Benchmark for lawsonite (CaAl2Si2O7(OH)2·H2O) (Pnma)

### Volume
| source | value | notes |
|---|---|---|
| r2SCAN meta-GGA | 8.86 Å³/atom | calculated |
| expt. | 8.84 Å³/atom | 155 K, diffraction |